DFT results

1. Mn3NTe (No. 221): DFT-r2SCAN largest atomic moment 3.72 μB, magnetisation 0.00 T, size of the spin polarisation at Fermi level 0.00 %, lead of parallel spins over the best other order -281 meV per magnetic atom
2. Cu4Mn13Al11Te32 (No. 81): r2SCAN+rVV10 (remark: the magnetic order is undecided) largest atomic moment 4.35 μB, magnetisation 0.09 T, size of the spin polarisation at Fermi level 87 %, lead of parallel spins over the best other order -71 meV per magnetic atom
3. GdAgO3 (No. 57): DFT-r2SCAN largest atomic moment 6.87 μB, magnetisation 0.00 T, lead of parallel spins over the best other order -1 meV per magnetic atom
4. GdBiCr2O6 (No. 26): DFT-r2SCAN (remark: the magnetic order is undecided) largest atomic moment 6.86 μB, magnetisation 0.00 T, lead of parallel spins over the best other order -32 meV per magnetic atom
5. FeSc3O6 (No. 206): r2SCAN+U largest atomic moment 4.05 μB, magnetisation 0.00 T, lead of parallel spins over the best other order -4.3 meV per magnetic atom
6. Zr2CoNiGeSb (No. 11): DFT-r2SCAN largest atomic moment 1.11 μB, magnetisation 0.00 T, size of the spin polarisation at Fermi level 0.00 %, lead of parallel spins over the best other order -14 meV per magnetic atom
7. MnV5O12 (Pm): r2SCANh largest atomic moment 2.67 μB, magnetisation 0.54 T
8. Sc3HfN4 (No. 194): DFT-r2SCAN (remark: the magnetic order is undecided) largest atomic moment 0.11 μB, magnetisation 0.05 T, size of the spin polarisation at Fermi level 8 %
9. NiSc4N3 (No. 194): DFT-r2SCAN (remark: the magnetic order is undecided) largest atomic moment 0.23 μB, magnetisation 0.00 T, size of the spin polarisation at Fermi level 0.00 %, lead of parallel spins over the best other order -2 meV per magnetic atom
10. Ca3LaGe4 (No. 25): DFT-r2SCAN largest atomic moment 0.06 μB, magnetisation 0.02 T, size of the spin polarisation at Fermi level 3 %
11. Cs2FeO4 (Pnma): DFT-r2SCAN (remark: the magnetic order is undecided) largest atomic moment 1.28 μB, magnetisation 0.00 T, lead of parallel spins over the best other order -1 meV per magnetic atom
12. GdCuO2 (No. 62): DFT-r2SCAN largest atomic moment 6.85 μB, magnetisation 0.00 T, lead of parallel spins over the best other order -3 meV per magnetic atom
13. VMnCoGa (No. 216): DFT-r2SCAN largest atomic moment 2.24 μB, magnetisation 0.00 T, size of the spin polarisation at Fermi level 95 % [observed: VMnCoGa (alloy, Fm-3m): saturation moment per atom = 0.0925 μB (5 K, magnetization)]
14. NiPtO3 (No. 161): DFT-r2SCAN largest atomic moment 1.58 μB, magnetisation 0.00 T, lead of parallel spins over the best other order -36 meV per magnetic atom
15. Cu3HfO4 (No. 12): DFT-r2SCAN largest atomic moment 0.60 μB, magnetisation 0.00 T, lead of parallel spins over the best other order -11 meV per magnetic atom
16. Mg3NbN3F (No. 47): DFT-r2SCAN largest atomic moment 0.23 μB, magnetisation 0.00 T, size of the spin polarisation at Fermi level 0.00 %, lead of parallel spins over the best other order -6 meV per magnetic atom